DFT results

PET-OMat-S (machine-learned potential) run on NiTlSe [C2/m] finished: bulk modulus = 25 GPa
r2SCAN run on B2 iron monosilicide, +1.5% biaxial strain in the (111) plane finished: energy relative to the unstrained cell = 5.513 meV/atom, mean in-plane stress, positive in tension = 5.829 GPa
HSE06@PBE run on lead iodide, free-standing 2D crystal, +0.5% biaxial strain in its plane finished: ionization energy = 6.90 eV
r²SCAN+SOC run on Ga5SiTe4 [I4/m] finished: density of states within about 0.2 eV of the Fermi level = 0.267 states/eV per atom
vdW-DF2 run on CsMnSb [P4/nmm] finished: net moment = 0.00 μB/atom
rev-vdW-DF2 run on SnAs4Se7 [P-3m1] finished: shear modulus (Hill average) = 29.08 GPa, Young's modulus (Hill average) = 71.56 GPa, elastic constant C11 = 105.7 GPa, elastic constant C12 = 26.61 GPa, elastic constant C13 = 27.86 GPa, elastic constant C33 = 48.53 GPa
PBEsol run on Sn3Si2C3 [Fmm2] finished: energy of formation = 0.63 eV/atom
PBEsol run on CuAuAgIn [Pmm2] finished: energy of formation = -0.05 eV/atom
PET-OMAD-S (machine-learned potential) run on Ti2VPtN [P4/mmm] finished: volume = 12.7 Å³/atom
SevenNet-l3i5 (machine-learned potential) run on VCoSi [Pnma] finished: volume = 12.1 Å³/atom; vs measured: volume = 12.23 Å³/atom (293 K, diffraction)
HSE06+D3 run on AlGaS2 [Cm] finished: volume = 22.1 Å³/atom
PET-OMat-S (machine-learned potential) run on Pt3CuSn6 [R-3m] finished: shear modulus (Hill average) = 24.71 GPa, Young's modulus (Hill average) = 67.77 GPa, elastic constant C11 = 112.9 GPa, elastic constant C12 = 74.13 GPa, elastic constant C13 = 68.85 GPa, elastic constant C33 = 142.2 GPa
PET-OMat-S (machine-learned potential) run on Ti3Ru [Fm-3m] finished: lowest optical phonon at the zone centre (negative if imaginary) = 152.9 cm⁻¹
OFR2 run on CeAu2Si2 [I4/mmm] finished: density of states within about 0.2 eV of the Fermi level = 1.047 states/eV per atom, spin polarisation near the Fermi level = 70.98 %, largest spin moment on one atom = 0.824 μB; vs measured: ordered moment = 1.29 μB (for Ce, 5 K, ordered moment of the A-type antiferromagnet)
optB88-vdW run on Ti3Mo5 [Pbam] (remark: doubtful: it includes the strain energy of another functional's geometry) finished: energy of formation = -0.07 eV/atom
HSE06 run on SrSnZnSb2 [Cmc21] (remark: doubtful: it includes the strain energy of another functional's geometry) finished: energy of formation = -0.46 eV/atom